Simulation summary

Heusler CuRh2Sn
functional: rMS-RPBEl
calculated band gap: 0.0 eV

stannite-type CdCu2GeTe4, under 2 GPa
functional: hybrid DFT (HSE06)
calculated band gap: 0.8 eV

monoclinic Ba-In-Bi compound BaIn4Bi2 [C2/m]
functional: DFT (r2SCAN)
calculated band gap: 0.0 eV

BaTiO3 [P21/m]
functional: CAM-B3LYP
calculated band gap: 8.8 eV
measured: BaTiO3 (tetragonal, P4mm): band gap = 3.26 eV (298 K)

monoclinic Ge3Se2Te [C2/c]
functional: DFT-LDA
average volume per atom: 23 Å^3/atom

orthorhombic ordered Sn0.625Si0.375 [Amm2]
functional: MACE-MPA-0 (machine-learned potential)
average volume per atom: 29 Å^3/atom

monoclinic ordered Cd0.25Hg0.75O [Pm], under biaxial strain of +2% in the (010) plane
functional: rVV10
remark: without LO-TO splitting
highest Γ-point phonon frequency: 510 cm⁻¹

rhombohedral hafnium(IV) nitride (Hf3N4) [R-3m]
functional: hybrid DFT (HSE06)
calculated minimum vertical band gap: 2.591 eV
measured: Hf3N4 (I-43d): band gap = 1.8 eV (at an unstated temperature, by x-ray absorption and emission)

tetragonal molybdenum phosphide (MoP) [I41md]
functional: DFT (r2SCAN)
resistivity ρ at 300 K: 28 uOhm cm

cubic Y-Cu-Pd compound Y2CuPd [Fm-3m]
functional: DFT (PBEsol)
density of electronic states g(E) within roughly 0.2 eV on either side of the Fermi level: 0.689 states/eV per atom
average electron speed at the Fermi level: 5.173 10⁵ m/s
Hill shear modulus: 34.26 GPa
Young's modulus (Voigt–Reuss–Hill average): 91.11 GPa
elastic stiffness constant C11: 131.9 GPa
elastic stiffness constant C12: 67.83 GPa

orthorhombic indium gallium aluminum antimonide In2Ga4AlSb7 [Imm2]
functional: PET-OMAD-S+D3(BJ) (machine-learned potential)
Hill shear modulus: 24.07 GPa
Young's modulus (Voigt–Reuss–Hill average): 62.44 GPa
ν (Hill average): 0.297
empirically estimated Vickers hardness: 3.634 GPa
longitudinal wave velocity of the polycrystalline aggregate: 3.846 km s⁻¹
polycrystalline shear wave velocity: 2.066 km s⁻¹

trigonal S3Se2Sn3Te [P3m1]
functional: DFT-LDA
average volume per atom: 23 Å^3/atom